First-principles data

compound, space group, system, method, remark, result, lab value
A15 V3Sn, -, -, GGA-PBE, -, volume 15.3 Å³ per atom, volume = 15.44 Å³/atom (diffraction)
Li2NaPb, No. 225, -, revPBE, -, volume 23.0 Å³ per atom, -
Ga4Al2N5P, P3m1, -, HSEsol, -, theoretical band gap 0.00 eV, -
rock-salt cupric oxide, -, -, GGA-PBEsol, -, elastic Debye temperature 387.1 K, "CuO (C2/c): Debye temperature = 390 K (calorimetric, low-temperature heat capacity)"
rock-salt tin antimonide, -, -, SCAN, -, volume 28.7 Å³ per atom, volume = 28.79 Å³/atom (diffraction)
NiCuAl2, No. 160, in the NiAgAl2 lattice, r²SCAN, -, mean Fermi velocity 5.102 10⁵ m/s, -
In6Se7, P21/m, +2% uniaxial strain along [100], PET-OMAD-S (machine-learned potential), -, "energy relative to the unstrained cell 1.402 meV/atom; uniaxial stress, positive in tension 0.888 GPa", -
Dy3NiCrSe7, No. 173, -, GGA-PBE, -, energy of formation -1.47 eV per atom, -
SnSiO4, F-43m, -, SCAN, -, energy of formation -2.17 eV per atom, -
InGa2N3, Cmc21, -, HSE06@PBE, -, theoretical smallest direct gap 2.152 eV, -
germanium selenide (GeSe), -, "atomically thin sheet, uniaxially strained by +3% along a shortest lattice vector", PW91, "doubtful: the k-points may have missed a band edge, or a crossing of bands", electron affinity 3.59 eV, -
Ge3Si2C, No. 156, under biaxial strain of +2% in the (11-20) plane, RPBE, -, theoretical band gap 0.00 eV, -
Mn2CoPd, P4/mmm, -, r²SCAN, -, net moment 2.32 μB per atom, -
In2Ga2SSe3, No. 156, -, optB88-vdW, doubtful: it includes the strain energy of another functional's geometry, energy of formation -0.55 eV per atom, -
Sn3SiGe4, No. 215, under biaxial strain of -0.8% in the (001) plane, r²SCAN, -, density of states within about 0.2 eV of the Fermi level 0.013 states/eV per atom, -
In4GaAlN6, No. 8, "ε_[001] = -2%, uniaxial", GFN1-xTB (tight binding), -, volume 15.5 Å³ per atom, -